DFT results

| Formula | Symmetry | Method | Result | observed |
|---|---|---|---|---|
| monoclinic FeNbO₄ | C2/m | r²SCAN+U | calculated direct gap Eg^dir 2.83 eV | FeNbO4 (alloy, Pbcn): band gap = 2.08 eV (photoelectrochemical spectral response) |
| rhombohedral ordered AlAs₀.₅P₀.₅ | R3m | HSE06 | calculated direct gap Eg^dir 2.99 eV | - |
| tetragonal BaCu₂O₂ | I4₁/amd | HSE06 | calculated direct gap Eg^dir 2.61 eV; density ρ 5.92 g/cm³; decomposition energy (negative if stable) -51 meV atom⁻¹ | - |
| Cu2ZnSiSe2S2 | Pc | HSE06 | calculated direct gap Eg^dir 2.52 eV; density ρ 4.61 g/cm³; decomposition energy (negative if stable) 2 meV atom⁻¹ | - |
| hexagonal Sr₅Nb₃O₁₃ | P6₃/m | HSE06 | calculated direct gap Eg^dir 3.59 eV | - |
| monoclinic Cu₂ZnSiTe₂Se₂ | C2 | HSE06 | calculated direct gap Eg^dir 1.46 eV | - |
| tetragonal CdC₄O₄ | I4/mcm | HSE06 | calculated direct gap Eg^dir 2.49 eV | - |
| monoclinic Ba₂SrMoO₆ | P2₁/c | r²SCANh | calculated direct gap Eg^dir 3.52 eV; calculated SOC-corrected band gap 3.45 eV; density ρ 5.88 g/cm³; decomposition energy (negative if stable) -16 meV atom⁻¹ | - |